At the GFN1-xTB (tight binding) level, NiSi2 (Fm-3m) ([001] axis strained uniaxially by -1.5%) shows a volume of 14.9 A^3/atom. When unstrained NiSi2 (Fm-3m) is measured, the volume is 13.17 Å³/atom (diffraction).

According to PBE, TiVWGe6 (P2) ([010] axis strained uniaxially by +2.4%) has a volume of 15.7 A^3/atom.

At the PBEsol level, YSc4AlN6 (Cm) shows a volume of 11.3 A^3/atom.

According to PBE, ZrTiSi4 (Amm2) has a volume of 15.6 A^3/atom.

At the LDA level, spinel Sn3N4 (Fd-3m) shows a volume of 12.8 A^3/atom.

At the PET-MAD-S 1.6 (machine-learned potential) level, Ge2ZnH6 (I4/mmm) shows a volume of 9.4 A^3/atom.

According to PBEsol, Au has a volume of 17.0 A^3/atom. In experiments on it, the volume is 16.96 Å³/atom (diffraction).

At the SevenNet-l3i5 (machine-learned potential) level, MoRe3S4Te4 (R3m) (+1.5% (0001) biaxial strain) shows a volume of 22.7 A^3/atom.